LDA predicts that CsFeS2 (Imm2) has a largest single-site spin moment (m_max) of 3.089 Bohr magnetons.

LAK gives Sn at the Bi position in a sheet of BiSbS3 (1 in 4) a largest single-site spin moment (m_max) of 0.268 Bohr magnetons.

r2SCAN+rVV10 gives rhombohedral chromium tribromide a largest single-site spin moment (m_max) of 3.045 Bohr magnetons. As measured, it has an ordered moment of 2.83 μB (rhombohedral BiI3 type, for Cr, polarized neutron diffraction).

TPSS gives BaMn2Sb2 (I4/mmm) a largest single-site spin moment (m_max) of 3.597 Bohr magnetons. Measurements on it find an ordered moment of 3.83 μB (tetragonal ThCr2Si2-type, single crystal, for Mn, 6 K, single-crystal neutron diffraction).

mBJ gives Pb at the Ga position in K2NaGaAs2 (C2/c, monoclinic) (1 in 4) a largest single-site spin moment (m_max) of 0.101 Bohr magnetons.

PBEsol predicts that Cu at the Ni position (site 2 of 2) in Co2NiAg (P3m1, trigonal) (25% Cu) has a largest single-site spin moment (m_max) of 1.748 Bohr magnetons.

mBJ gives a neutral N vacancy defect (next to 3 Ga and 1 In) in InGa2Al2N5 (Cm, monoclinic) (30-atom cell) a largest single-site spin moment (m_max) of 0.102 Bohr magnetons.

r2SCAN+rVV10 gives CoC2N2S2 (C2/m, monoclinic) a largest single-site spin moment (m_max) of 0.890 Bohr magnetons. In the lab, it shows an ordered moment of 3.02 μB (for Co, 1.5 K, neutron powder diffraction).

PBEsol gives a neutral Ti interstitial in Ag2Ti3TeP6O24 (R3) (36-atom cell) (remark: doubtful) a largest single-site spin moment (m_max) of 0.912 Bohr magnetons.

r2SCAN0 predicts that Co3Cl5Br (Cm, monoclinic) has a largest single-site spin moment (m_max) of 2.724 Bohr magnetons.

HSE06+D3(BJ) gives the (11-20) surface of GdInN2 (R-3m) (7.0 Å film) a largest single-site spin moment (m_max) of 6.875 Bohr magnetons.

rev-vdW-DF2 gives MnI2 (P-3m1) (remark: not the ground state) a largest single-site spin moment (m_max) of 4.338 Bohr magnetons. In the lab, it shows an ordered moment of 4.6 μB (trigonal, for Mn, 1.3 K).

RPBE+U predicts that a freestanding sheet of Cr2ICl2Br3 has a largest single-site spin moment (m_max) of 3.271 Bohr magnetons.

PBEsol predicts that Na6MnTe4 (P6_3mc, hexagonal) has a largest single-site spin moment (m_max) of 3.990 Bohr magnetons.

r2SCAN gives ThMn2Ge2 (I4/mmm) (remark: doubtful: the result may owe much to the strain of another method's geometry) a largest single-site spin moment (m_max) of 3.128 Bohr magnetons. In experiments on ThMn2Ge2 (phase not stated), the ordered moment is 1.8 μB (for Mn, 80 K, approximate, common to the compound series, neutron diffraction).

LDA predicts that CuAlCr4S8 (I-4m2, tetragonal) (remark: doubtful: the moment doesn't fit the electron count, so bands are partly filled on this k-mesh) has a largest single-site spin moment (m_max) of 2.842 Bohr magnetons. As measured, CuAlCr4S8 (orthorhombic distorted breathing pyrochlore, Imm2) has an ordered moment of 2.2 μB (for Cr, 2 K, powder neutron diffraction).

LDA predicts that a freestanding sheet of CdMnCl4 (C2/m, monoclinic) (1 layer) has a largest single-site spin moment (m_max) of 4.352 Bohr magnetons.

PBE gives LuTiB2O6 (R-3, rhombohedral) a largest single-site spin moment (m_max) of 0.879 Bohr magnetons and a mixing energy relative to LuBO3 and TiBO3 in the R-3c structure of 13.22 meV/atom.

PBEsol gives the (11-20) surface of L11 NiCu (R-3m, rhombohedral) (4.9 Å film) (remark: doubtful) a largest single-site spin moment (m_max) of 0.491 Bohr magnetons.

PBE gives a sheet of CrPS4 a largest single-site spin moment (m_max) of 2.671 Bohr magnetons.

PBEsol gives Te substituting for Cl in rock-salt KCl (Fm-3m) (1 in 16) (remark: doubtful) a largest single-site spin moment (m_max) of 0.585 Bohr magnetons.

r2SCAN predicts that VOCl (Pmmn) has a largest single-site spin moment (m_max) of 1.872 Bohr magnetons. In experiments on it, the ordered moment is 1.3 μB (for V, 2 K, neutron powder diffraction).

PBEsol gives a neutral Ge vacancy defect (site 2 of 3) in Ge3Si3N8 (Pm, monoclinic) (28-atom cell) (remark: doubtful: differences from other cells or methods may come from unequal k-meshes, smearings or other settings) a largest single-site spin moment (m_max) of 0.370 Bohr magnetons.

PBEsol gives O at the F position in rutile manganese(II) fluoride (1 in 16) a largest single-site spin moment (m_max) of 4.512 Bohr magnetons.

WC predicts that LiNbO3-type TiMnO3 has a largest single-site spin moment (m_max) of 3.763 Bohr magnetons. In the lab, TiMnO3 (R3c) shows an ordered moment of 3.9 μB (for Mn, 2 K, neutron diffraction).

LAK gives a sheet of FeCl3 a largest single-site spin moment (m_max) of 4.047 Bohr magnetons.

LDA predicts that a freestanding sheet of FeNiI4 (P2_1/m, monoclinic) (1 layer) has a largest single-site spin moment (m_max) of 3.293 Bohr magnetons.

PBEsol predicts that the (010) surface of CrMnAs2 (Pmc2_1, orthorhombic) (18.2 Å film) (remark: doubtful) has a largest single-site spin moment (m_max) of 2.549 Bohr magnetons.

PBEsol predicts that the (11-20) surface of InTiAs2 (P3m1, trigonal) (6.3 Å film) has a largest single-site spin moment (m_max) of 0.491 Bohr magnetons.

PBE gives MnCr2O4 (Fd-3m) a largest single-site spin moment (m_max) of 4.252 Bohr magnetons.

HSE06 predicts that VMoSTe3 (P3m1, trigonal) has a largest single-site spin moment (m_max) of 1.435 Bohr magnetons.

r2SCAN predicts that Sb at the Te position (next to 3 Cd and 1 Mg) in MgCdTe2 (P3m1, trigonal) (1 in 18) has a largest single-site spin moment (m_max) of 0.193 Bohr magnetons.